First-principles data

## WNb$_2$VC$_4$ (Pmm2)
MACE-MPA-0 (machine-learned potential) results
frequency of the lowest Γ-point optical mode (negative values denote imaginary frequencies): 80.80 1/cm

## MgSrSe$_2$ (R$\bar{3}$m), -0.75% biaxial strain parallel to (0001)
PBEsol+D3 results
frequency of the lowest Γ-point optical mode (negative values denote imaginary frequencies): 123.4 1/cm

## trigonal tellurium (P3$_1$21), under biaxial strain of +1.5% in the (10$\bar{1}$0) plane, other dimensions fixed
GGA-PBEsol results
frequency of the lowest Γ-point optical mode (negative values denote imaginary frequencies): 76.57 1/cm

## Zn$_2$SeTe (P3m1)
GGA-PBEsol results
frequency of the lowest Γ-point optical mode (negative values denote imaginary frequencies): 43.96 1/cm

## fluorite-type platinum dialuminide, -1% biaxial strain parallel to (001)
RPBE results
frequency of the lowest Γ-point optical mode (negative values denote imaginary frequencies): 224.8 1/cm

## SnCuAg$_2$ (Fm$\bar{3}$m)
GGA-PBE results
frequency of the lowest Γ-point optical mode (negative values denote imaginary frequencies): 79.31 1/cm

## FeCo3B2 (Fmm2)
SevenNet-l3i5 (machine-learned potential) results
frequency of the lowest Γ-point optical mode (negative values denote imaginary frequencies): 65.25 1/cm

## Pt$_2$IrTe$_6$ (C2/m)
PET-OMAD-S (machine-learned potential) results
frequency of the lowest Γ-point optical mode (negative values denote imaginary frequencies): 48.72 1/cm

## silicon (Ia$\bar{3}$)
LDA results
frequency of the lowest Γ-point optical mode (negative values denote imaginary frequencies): 160.3 1/cm

## Cr$_3$GeO$_8$ (Pmmm)
PET-OMat-S (machine-learned potential) results
frequency of the lowest Γ-point optical mode (negative values denote imaginary frequencies): 113.1 1/cm

## Hf$_2$CaSnO$_6$ (Amm2)
GGA-PBE results
frequency of the lowest Γ-point optical mode (negative values denote imaginary frequencies): -86.19 1/cm

## c-boron nitride, ε_[110] = +2.4%, uniaxial
r²SCAN results
frequency of the lowest Γ-point optical mode (negative values denote imaginary frequencies): 977.0 1/cm
average high-frequency dielectric constant: 4.482
measured: unstrained BN (F-43m): electronic permittivity 4.5

## B4 zinc oxide, -1.6% biaxial strain parallel to (0001)
GGA-PBEsol results
frequency of the lowest Γ-point optical mode (negative values denote imaginary frequencies): 84.36 1/cm

## AlTlCO (P6$_3$mc)
GGA-PBEsol results
frequency of the lowest Γ-point optical mode (negative values denote imaginary frequencies): 29.27 1/cm

## NbTaNa$_2$O$_6$ (P4/mmm)
SevenNet-0 (machine-learned potential) results
frequency of the lowest Γ-point optical mode (negative values denote imaginary frequencies): -135.3 1/cm

## Ga$_4$Au$_4$Se$_6$TeS (Amm2)
PET-MAD-S 1.6 (machine-learned potential) results
frequency of the lowest Γ-point optical mode (negative values denote imaginary frequencies): -34.07 1/cm

## Lu2TaPO8 (Cm)
SevenNet-l3i5 (machine-learned potential) results
frequency of the lowest Γ-point optical mode (negative values denote imaginary frequencies): -414.3 1/cm

## CuAgCl$_2$ (R3m), 3 GPa
GFN1-xTB (tight binding) results
frequency of the lowest Γ-point optical mode (negative values denote imaginary frequencies): 31.59 1/cm

## 1T-titanium disulfide (P$\bar{3}$m1), +2% biaxial strain parallel to (0001)
r2SCAN+rVV10 results
frequency of the lowest Γ-point optical mode (negative values denote imaginary frequencies): 125.0 1/cm

## CaH2O2, sheet, +1.5% biaxial strain in its plane
GGA-PBEsol results
frequency of the lowest Γ-point optical mode (negative values denote imaginary frequencies): 238.5 1/cm

## Al$_2$Mg (Fd$\bar{3}$m), -0.75% biaxial strain parallel to (001)
MACE-MPA-0 (machine-learned potential) results
frequency of the lowest Γ-point optical mode (negative values denote imaginary frequencies): 112.0 1/cm

## ZrHfSe$_4$ (C2/m), +4.5% shear, axes [010] and [001]
PET-OMat-S+D3(BJ) (machine-learned potential) results
frequency of the lowest Γ-point optical mode (negative values denote imaginary frequencies): 61.09 1/cm

## Zn$_3$SeTe$_2$ (P$\bar{3}$m1)
PET-MAD-S 1.6 (machine-learned potential) results
frequency of the lowest Γ-point optical mode (negative values denote imaginary frequencies): -60.22 1/cm

## wurtzite aluminum phosphide (P6$_3$mc)
BLYP results
frequency of the lowest Γ-point optical mode (negative values denote imaginary frequencies): 116.5 1/cm

## cubic perovskite barium zirconate, -1.2% biaxial strain parallel to (110)
GGA-PBE results
frequency of the lowest Γ-point optical mode (negative values denote imaginary frequencies): 89.14 1/cm

## rhombohedral perovskite LAO, under biaxial strain of +3% in the (11$\bar{2}$0) plane, other dimensions fixed
GGA-PBEsol results
frequency of the lowest Γ-point optical mode (negative values denote imaginary frequencies): -58.80 1/cm
average high-frequency dielectric constant: 4.741
directionally averaged long-wavelength refractive index: 2.178
measured: unstrained LaAlO3 (R-3c): refractive index 2 (at 1240 nm, spectroscopic ellipsometry); unstrained LaAlO3 (perovskite, R-3c): electronic permittivity 4.51 (single crystal, FTIR reflectivity with factorized TO-LO fit)

## Hg$_2$SeTe (P3m1), ε_[11$\bar{2}$0] = +2%, uniaxial
SevenNet-0 (machine-learned potential) results
frequency of the lowest Γ-point optical mode (negative values denote imaginary frequencies): 16.63 1/cm

## ScCuSe$_2$ (I$\bar{4}$2d)
PET-OMat-S (machine-learned potential) results
frequency of the lowest Γ-point optical mode (negative values denote imaginary frequencies): 49.19 1/cm

## lead scandium niobate (P4/mmm)
SevenNet-0+D3(BJ) (machine-learned potential) results
frequency of the lowest Γ-point optical mode (negative values denote imaginary frequencies): -192.9 1/cm

## HgMgSe$_2$ (R3m)
GGA-PBE results
frequency of the lowest Γ-point optical mode (negative values denote imaginary frequencies): 34.49 1/cm

## TaRuRhCo (Pmmm), +3% uniaxial strain along [010]
GGA-PBEsol results
frequency of the lowest Γ-point optical mode (negative values denote imaginary frequencies): 123.9 1/cm

## 4H-zinc sulphide (P6$_3$mc), -2.25% biaxial strain parallel to (0001)
PBE+D3(BJ) results
frequency of the lowest Γ-point optical mode (negative values denote imaginary frequencies): 59.88 1/cm